First-principles data

* Ag2CuPS4 [Aem2]: r2SCAN formation energy -0.31 eV/atom
* Ag₂PtMg₃ [#123]: PBEsol formation energy -0.44 eV/atom
* W₂ZrC₃ [#71]: r2SCAN formation energy -0.23 eV/atom
* AlAg₂MgBa [#22], ordered variant in F222: PBEsol formation energy -0.22 eV/atom
* Be₃CdS₃Te [#160]: PET-OMat-S (machine-learned potential) formation energy -0.67 eV/atom
* Rh₅V₄Nb [#123]: AM05 (remark: doubtful: it includes the strain energy of another functional's geometry) formation energy -0.36 eV/atom
* ZnSc₆Se₂ [#189]: r2SCAN formation energy -0.83 eV/atom
* AlCoRuMo [#47]: HSE06 formation energy -0.34 eV/atom
* AgMn2SbTe4 [I-42m]: SevenNet-l3i5 (machine-learned potential) (remark: not the ground state) formation energy -0.06 eV/atom
* LaSb₂ [#129]: PBEsol formation energy -0.80 eV/atom [observed: LaSb2 (Cmce): formation enthalpy -276 kJ/mol (300 K, direct-reaction isoperibol calorimetry)]
* Sr2SnTe3 [P-3m1]: SCAN (remark: doubtful: it includes the strain energy of another functional's geometry) formation energy -1.33 eV/atom
* PbZn3Se2Te2 [Pmm2]: optB88-vdW formation energy -0.40 eV/atom